Formula & Symmetry & Case & Functional & Volume [Å³ per atom] & measured \\
\hline
orthorhombic Freon 13 (CClF$_{3}$) & #36 & under an applied pressure of 3 GPa & r²SCAN+rVV10 & 12.8 & - \\
tetragonal Mg$_{2}$ScAg & #139 & - & PET-OMat-S (machine-learned potential) & 21.0 & - \\
orthorhombic Al$_{4}$NP$_{2}$As & #25 & - & AM05 & 17.8 & - \\
cubic UV$_{2}$ & #227 & +1.5% uniaxial strain parallel to [001] & PBEsol+SOC & 15.7 & - \\
rhombohedral VWHf$_{2}$C$_{4}$ & #166 & - & DFT-PBEsol & 10.8 & - \\
rhombohedral NiAg$_{2}$Cu$_{4}$ & #160 & under an applied pressure of 10 GPa & PET-OMat-S (machine-learned potential) & 12.6 & - \\
K2BaSnI6 & R3 & - & DFT-r2SCAN & 49.1 & - \\
NiSi2 & Fm-3m & - & DFT-PBEsol & 13.1 & volume 13.17 Å³/atom (diffraction) \\